Calculations on alpha-BiB3O6 in C2 with r2SCAN yield an electronic permittivity of 3.31, a lowest optical vibration at Γ of 134 cm⁻¹ and a highest vibration at Γ, with the longitudinal shift of 1526 cm⁻¹. As measured, BiB3O6 (C2) has an electronic permittivity of 3.3 (monoclinic, single crystal, along c, 300 K, polarized IR reflectivity).